| Compound | Space group | Functional | Remark | Result | observed |
|---|---|---|---|---|---|
| monoclinic calcium pyroniobate | - | HSE06 | - | formation energy from the elements -3.03 eV per atom | formation enthalpy = -3346 kJ/mol (298.15 K) |
| AgCd2InSe4 | I-42m | a search for surface states (r2SCAN) | may differ on a face or cut of like energy | calculated band gap narrowing due to unoccupied surface states 0.00 eV; calculated in-gap extent of occupied surface states above the bulk VBM 0.00 eV; calculated total in-gap energy width of surface states 0.00 eV | - |
| AsBBa3O3 | P63/mmc | HSE06 | - | calculated smallest direct gap 2.47 eV; calculated fundamental gap including spin–orbit effects 2.29 eV | - |
| B4NiRh4Y2 | Fmmm | r2SCAN | - | cell volume per atom 13.0 Å³/atom | - |
| CsCl-type AuLu | - | RPA on RPBE's orbitals, for r2SCAN's lowest face | - | RPA surface energy 1.35 J/m² | - |
| Ca2CrNbO6 | P21/c | r2SCAN+U | - | formation energy from the elements -3.13 eV per atom | - |
| wurtzite indium nitride | P63mc | r2SCAN | - | cell volume per atom 15.6 Å³/atom | volume = 15.39 Å³/atom (diffraction) |
| pyrochlore neodymium zirconate | - | PBEsol, quasi-harmonic to first order | - | mean linear thermal expansivity at 300 K calculated with the PBEsol functional 12.2 ppm/K; average α_L (PBEsol, 300–1000 K) 13.3 ppm/K; GGA-PBEsol mean Grüneisen coefficient at 300 K 2.56; thermal pressure coefficient αK_T at 300 K (PBEsol) 6.20 MPa/K | linear thermal expansion coefficient = 10.1 10⁻⁶/K (mean value) |